Computed values

| crystal | symmetry | case | method | remark | volume per atom [Å³ per atom] | expt. |
|---|---|---|---|---|---|---|
| ScAg2In | Fm-3m, cubic | - | CHGNet 0.3.0 (machine-learned potential) | - | 19.7 | volume 18.97 Å³/atom (diffraction) |
| SnGe3Si2N8 | Pm | +0.8% uniaxial strain along [100] | DFT-PBEsol | - | 12.4 | - |
| pyrochlore Y2Ge2O7 | Fd-3m, cubic | - | DFT (r2SCAN) | - | 11.1 | Y2Ge2O7 (P41212): volume 13.02 Å³/atom (diffraction) |
| Ni2CuSn | Ama2, orthorhombic | ε_biax = -1.2% in the (001) plane | PET-MAD-S 1.6 (machine-learned potential) | - | 12.8 | unstrained Ni2CuSn (Fm-3m): volume 13.05 Å³/atom (diffraction) |
| ordered Mg0.5Zn0.5O | P3m1, trigonal | ordered P3m1 structure with 50% unlike-atom pairs | MACE-MPA-0+D3(BJ) (machine-learned potential) | - | 12.0 | - |
| ordered W0.5Mo0.5SSe | P3m1, trigonal | P = 1.5 GPa | GFN1-xTB (tight binding) | - | 17.7 | - |
| ordered CuIn0.5Ga0.5O2 | P-3m1, trigonal | - | RPBE | - | 13.3 | - |
| rhombohedral KNbO3 | - | - | DFT-PBEsol | - | 12.8 | KNbO3 (P4mm): volume 12.98 Å³/atom (diffraction) |
| TiTa | Cmmm, orthorhombic | uniaxial strain ε = -2.4% along [100] | PET-OMAD-S (machine-learned potential) | - | 17.0 | - |
| PbSnTe2 | P4/mmm, tetragonal | uniaxial strain ε = +2.4% along [001] | vdW-DF-cx | - | 34.2 | - |
| gamma-Ge3N4 | Fd-3m | - | PBE+D3 | - | 10.4 | - |
| ordered CdSe0.75Te0.25 | P3m1, trigonal | - | DFT (r2SCAN) | - | 30.4 | - |
| W5Ni | Cmmm, orthorhombic | P = 7.5 GPa | PET-OMat-S (machine-learned potential) | - | 15.0 | - |
| Cs2PbSnCl6 | P4/m, tetragonal | - | PET-OMAD-S+D3(BJ) (machine-learned potential) | - | 32.4 | - |
| Ge2SiC | Cm | +3% uniaxial strain along [001] | DFT-PBEsol | - | 16.2 | - |
| ordered W0.5Mo0.5N | Pnnm, orthorhombic | - | DFT-PBEsol | doubtful: the cells may differ in a second way, such as a distortion that only some of them made, so their differences needn't come from the stated change | 9.9 | - |
| ordered In0.25Ga0.75S | P3m1, trigonal | - | PBE+D3(BJ) | - | 22.7 | - |
| ScGe2GaTe5 | P3m1 | +2% biaxial strain in the (0001) plane | rVV10 | - | 29.9 | - |
| TaVN2 | Pmm2 | -2% uniaxial strain along [100] | PET-OMAD-S (machine-learned potential) | - | 9.5 | - |
| HfPtSi | Pnma, orthorhombic | uniaxial strain ε = +1.5% along [001] | DFT-PBEsol | - | 15.9 | unstrained HfPtSi (Pnma): volume 15.91 Å³/atom (diffraction) |
| RuCo4Cu | C2/m | +1.2% uniaxial strain along [100] | MACE-MPA-0 (machine-learned potential) | - | 11.8 | - |
| SnWS3Se | P3m1, trigonal | ε_biax = +1% in the (0001) plane | r²SCAN+D3(BJ) | - | 21.1 | - |
| ordered Cd0.5Hg0.5Te | P3m1, trigonal | uniaxial strain ε = -1% along [11-20] | DFT (r2SCAN) | - | 35.3 | - |
| Cu2NiSnSe4 | I-4, tetragonal | ε_biax = +0.5% in the (110) plane | PET-OMat-S (machine-learned potential) | - | 22.7 | - |